First-principles data

hybrid DFT (HSE06) predicts that the (010) InAlBP3 surface [Imm2, No. 44] (9.2 Å thin film) has a theoretical Eg (direct) of 1.046 eV.
hybrid DFT (HSE06) gives Pb4SSe2Te [R3m, No. 160] a theoretical Eg (direct) of 0.912 eV.
r²SCAN+D3(BJ) predicts that a two-dimensional structure of Sb2SSe2 [R3m, No. 160] (1 monolayer) has a theoretical Eg (direct) of 1.202 eV. Experiment gives Sb2SSe2 (alloy, Pnma) a band gap of 1.25 eV (nanostructure, optical absorption).
HSE03 gives the (010) In2GaP2As surface [Cm, No. 8] (10.2 Å thin film) a theoretical Eg (direct) of 1.644 eV.
hybrid DFT (HSE06) gives Sr2ZrO4 [Pbam, No. 55] a theoretical Eg (direct) of 5.152 eV.
HSE06+D3 gives a two-dimensional structure of TeSe2 [C2/m, No. 12] (N = 2 layers) a theoretical Eg (direct) of 2.184 eV and a directionally averaged hole effective mass (harmonic mean) of 0.329 m₀.
DFT (LDA) predicts that the (100) In2PAs surface [Pmn2_1, No. 31] (6.3 Å thin film) has a theoretical Eg (direct) of 0.526 eV.
sX-LDA gives Al2Se3 [P3m1] a theoretical Eg (direct) of 2.310 eV. When Al2Se3 (defect wurtzite, P63mc) is measured, the band gap is 3.1 eV (300 K).
hybrid DFT (HSE06) predicts that the (010) In3GaN2As2 surface [Cm, No. 8] (9.6 Å thin film) has a theoretical Eg (direct) of 1.137 eV.
MGGAC gives In2Sb4Se4Te5 [Cm, No. 8] a theoretical Eg (direct) of 0.730 eV.
HSE12 gives a (11-20) surface slab of CuIrS2 (≈14-Å-thick layer, indices in the ordered crystal's lattice basis) a theoretical Eg (direct) of 1.532 eV.
DFT (r2SCAN) gives the (110) KAuC2 surface [P4/mmm, No. 123] (14.9 Å thin film) a theoretical Eg (direct) of 2.041 eV.